DFT results

| Crystal | Symmetry | System | lab value | Theory | Remark | Result |
|---|---|---|---|---|---|---|
| Au2 In1 Si3 | P-4m2 | - | - | HSE06 | - | atomic volume 19.5 Å³ per atom |
| O9 Si4 Sn1 | C2 | - | - | r²SCAN | doubtful | electron effective mass 1.44 m₀ |
| O8 Sn1 Sr1 V2 | P-3m1 | - | - | r2SCAN+D3(BJ)-ATM | - | average high-frequency dielectric constant 3.434; static refractive index n(0) averaged over directions 1.853; optical anisotropy Δn (ne − no) -0.064 |
| Mo4 O16 Pb3 Sn1 | R3 | - | - | DD-RSH-CAM | - | calculated Eg 5.51 eV |
| CaPtSiN | P4/nmm | - | - | MS-PBEl | - | density of states within about 0.2 eV of the Fermi energy 0.195 states/eV per atom |
| monoclinic magnesium tungstate | - | +0.8% equibiaxial strain in (001) | unstrained MgWO4 (P2/c): band gap 4.95 eV (77 K, excitation threshold of thermally stimulated luminescence) | DD-r2SCANH | - | calculated Eg 5.85 eV |
| S6 Sn1 Ti1 Zr1 | Cm | - | - | HSE06+D3(BJ) | - | mh* (harmonic average over directions) 0.600 m₀; G_VRH 28.58 GPa; isotropic Young's modulus in the Voigt–Reuss–Hill (VRH) scheme 70.71 GPa; max. Γ phonon freq. (computed cell) 381.9 cm^-1; ν_VRH 0.237 |
| Ag2 F4 Zn1 | I-4 | - | - | r²SCAN | - | ΔEf -1.60 eV per atom |
| Al2 As2 In3 P3 | R3m | 1.5 GPa | - | LDA | - | atomic volume 23.4 Å³ per atom |
| Al2 Cu1 Ir1 | Cmme | - | - | HISS | - | atomic volume 13.2 Å³ per atom |
| Al2 As1 In2 P3 | R3m | +3% equibiaxial strain in (0001) | - | PET-OMAD-S (machine-learned potential) | without LO-TO splitting | maximum zone-center phonon frequency (no LO-TO splitting) 423 cm^-1 |
| Nb4CN | C2/m | - | - | AM05 | - | atomic volume 13.7 Å³ per atom |
| Pt2 S3 Se5 Ti2 | Pm | uniaxial strain ∥ [001]: +2.25% | - | optB86b-vdW | - | density of states within about 0.4 eV of the Fermi energy 0.298 states/eV per atom |
| Mo1 Si2 W1 | P4mm | - | - | AM05 | - | atomic volume 13.8 Å³ per atom |
| Pt2AgGa | I4/mmm | - | - | r²SCAN | - | density of states within about 0.2 eV of the Fermi energy 0.249 states/eV per atom; average electron speed at the Fermi level 10.44 10⁵ m/s |
| Ca2 Ni1 Rh1 Zn1 | Cm | - | - | PBEsol | - | atomic volume 19.0 Å³ per atom |